Calculations on alpha-Zn2V2O7 (sheared by +2.25% between the [010] and [100] axes) with HSE06 hybrid DFT yield a calculated smallest direct gap of 4.139 eV. Calculations on orthorhombic Y-Ni-Al compound Y2Ni2Al in Immm, #71 with DFT (PBEsol) yield a density of 5.884 g/cm³, a mean distance to the nearest neighbour of 2.633 Å, a lattice constant a of 4.129 Å, a lattice constant b of 5.333 Å, a lattice constant c of 8.260 Å and a mean distance from the Y site to its 15 nearest neighbours of 3.155 Å. With r2SCAN+D3(BJ), we obtain for hexagonal silver aluminum oxide (AgAlO2) in P63/mmc, #194 ((11-20) in-plane biaxial strain of +0.75%) (remark: without LO-TO splitting) a highest zone-center phonon frequency of 806 cm⁻¹. As measured, unstrained AgAlO2 (3-layer polytype, R-3m) has a highest zone-centre phonon of 711 cm⁻¹ (powder, Raman). Calculations on MnFe2In3 in P4/mmm with DFT (PBEsol) yield a lattice constant a of 2.907 Å, a lattice constant c of 11.37 Å, a density of 8.834 g/cm³, a mean distance to the nearest neighbour of 2.787 Å and a mean distance from In to its 8 nearest neighbours of 2.796 Å. Calculations on orthorhombic Ti-Cr compound Ti2Cr in Cmcm, #63 with HSE06 hybrid DFT (remark: without LO-TO splitting) yield a highest zone-center phonon frequency of 325 cm⁻¹. With DFT (PBEsol), we obtain for orthorhombic magnesium cadmium sulfide (MgCd2S3) in Immm, #71 (sheared by +3% between the [010] and [001] axes) an energy relative to the unstrained cell of 2.033 meV/atom and a shear stress of 1.138 GPa. Calculations on BaAs2Bi in C2/m with r2SCAN meta-GGA yield a density of 6.464 g/cm³, a mean distance to the nearest neighbour of 2.730 Å, a lattice constant a of 12.59 Å, a lattice constant b of 8.324 Å, a lattice constant c of 5.264 Å and a β of the conventional cell of 112.4 °. Calculations on orthorhombic Sc2HfZrTi4Sb4 in Amm2, #38 with rev-vdW-DF2 yield a density of states within about 0.4 eV of the Fermi level of 0.867 states/eV per atom. Calculations on rhombohedral Pd-Zn compound Pd2Zn3 in R-3m, #166 with DFT (PBEsol) yield an elastic constant C33 of 219.3 GPa, an elastic constant C44 of 38.82 GPa, a Poisson's ratio (Hill average) of 0.369, a longitudinal speed of sound in a polycrystal of 4.511 km/s, a transverse speed of sound in a polycrystal of 2.056 km/s and an elastic Debye temperature of 287.5 K. Calculations on AlIn3Si2S2 in C2 with PET-MAD-S 1.6 (machine-learned potential) yield a formation energy of -0.30 eV per atom. Calculations on monoclinic Sn6As5P in Cm, #8 with rVV10 yield a bulk modulus of 33 GPa. With SOGGA, we obtain for WAg5 in R32 a bulk modulus of 159 GPa. With PET-MAD-S 1.6 (machine-learned potential), we obtain for GaAlPSb in Pmm2 a shear modulus (Hill average) of 35.82 GPa, a Young's modulus (Hill average) of 90.24 GPa, a Poisson's ratio (Hill average) of 0.260, a Vickers hardness (empirical estimate) of 5.409 GPa, a longitudinal speed of sound in a polycrystal of 5.109 km/s and a transverse speed of sound in a polycrystal of 2.912 km/s. With MS1, we obtain for orthorhombic Ca2PF in Pmmn, #59 ((001) in-plane biaxial strain of +2%) a volume of 22.3 Å³ per atom. Calculations on cubic Li-Ti-Ir-Sn compound LiTiIrSn in F-43m, #216 (constrained to the LiHfIrSn lattice) with r2SCAN meta-GGA yield a static dielectric constant of 36.3. Calculations on monoclinic Bi4As2Se3O in Cm, #8 with r2SCAN meta-GGA yield a lowest optical phonon at the zone centre (negative if imaginary) of -41.09 cm⁻¹. Calculations on GeP in P-6m2 with rev-vdW-DF2 yield a volume of 17.7 Å³ per atom. In experiments on GeP (C2/m), the volume is 20.75 Å³/atom (90 K, diffraction). Calculations on trigonal lead mercury zinc telluride (PbHg2ZnTe4) in P3m1, #156 with r2SCAN+SOC yield a volume of 36.0 Å³ per atom. With BLYP, we obtain for Mg6S2Te3Se in Cm (remark: doubtful: it includes the strain energy of another functional's geometry) a formation energy of -1.25 eV per atom. Calculations on 10H-SiC in P3m1, #156 (+0.5% [0001] uniaxial strain) with r2SCAN meta-GGA yield a volume of 10.4 Å³ per atom. Measurements on unstrained SiC (P3m1) find a volume of 10.34 Å³/atom (diffraction). Calculations on monoclinic In2SeS in P2/m, #10 with DFT (PBEsol) (remark: doubtful: it relaxed to a cell whose proportions differ from the given one's by over 8%) yield a transverse speed of sound in a polycrystal of 1.856 km/s and an elastic Debye temperature of 211.8 K. With M06, we obtain for trigonal In2AlP2As in P3m1, #156 ((0001) in-plane biaxial strain of -4.5%) a calculated smallest direct gap of 2.158 eV. With DFT (PBEsol), we obtain for cubic hafnium molybdenum nitride (HfMo3N4) in Pm-3m, #221 (remark: without LO-TO splitting) a highest zone-center phonon frequency of 512 cm⁻¹. Calculations on monoclinic NiWO4 ((001) in-plane biaxial strain of -2%) with r2SCAN meta-GGA (remark: not the ground state; without LO-TO splitting) yield a highest zone-center phonon frequency of 891 cm⁻¹. In experiments on unstrained NiWO4 (wolframite, monoclinic, P2/c), the highest zone-centre phonon is 891 cm⁻¹ (powder, Raman).